Computed values

## Sr2LuNbO6 in C2/m, #12
HSE06 results
calculated smallest direct gap: 4.861 eV

## BaZrO3 in P2_1/m, #11, keeping the BaTiO3 lattice
GLLB-SC results
calculated smallest direct gap: 7.044 eV
measured: unstrained BaZrO3 (cubic perovskite, Pm-3m): smallest direct gap = 4.89 eV (UV-visible transmittance)

## C6H2B2Cl2O4 in P-1, #2, at 2 GPa
r²SCAN+D4 results
calculated smallest direct gap: 3.683 eV

## CsY5S8 in C2/m, #12, biaxial ε∥ = -2.4%, (001) plane
TASK results
calculated smallest direct gap: 3.354 eV

## KPH in P1, -1.5% uniaxial strain along [100]
CAM-B3LYP results
calculated smallest direct gap: 5.524 eV

## C4H7I2NS2 in Cc, #9
PBEsol results
calculated smallest direct gap: 2.291 eV

## ScTaN2O in P4mm, #99
HSE06 results
calculated smallest direct gap: 2.712 eV

## rhombohedral Lu6MoO12
HSE06 results
calculated smallest direct gap: 3.725 eV
shear modulus (Hill average): 70.52 GPa
Young's modulus (Hill average): 184.5 GPa
elastic constant C11: 246.4 GPa
elastic constant C12: 130.4 GPa
elastic constant C13: 100.9 GPa

## ordered MgSe0.125Te0.875 in Fmm2, #42, biaxial ε∥ = -0.75%, (100) plane
DD-RSH-CAM results
calculated smallest direct gap: 3.551 eV

## MgCd2SSe2 in Imm2
HISS+SOC results
calculated smallest direct gap: 2.516 eV

## SrAl2PbO6 in R32, #155
HSE06 results
calculated smallest direct gap: 0.896 eV

## MoO3 in Cmcm, #63, uniaxial strain ε = -1% along [010]
HSE06 results
calculated smallest direct gap: 1.922 eV
measured: MoO3 (orthorhombic alpha-MoO3, Pnma): smallest direct gap = 3.2 eV (nanostructure, diffuse reflectance spectroscopy)